Ca3Rh8B6 (Fmmm): theory against experiment

### Volume
| source | value | notes |
|---|---|---|
| PBE | 13.6 Å³/atom | calculated |
| r2SCAN | 13.38 Å³/atom | calculated |
| experiment | 13.37 Å³/atom | diffraction |

### Band gap
| source | value | notes |
|---|---|---|
| PBE | 0.00 eV | calculated |
| r2SCAN | 0.00 eV | calculated |
| experiment | 0 eV | a metal, no gap |

### Superconducting temperature
| source | value | notes |
|---|---|---|
| r2SCAN | 0 K | calculated |
| experiment | 4 K | - |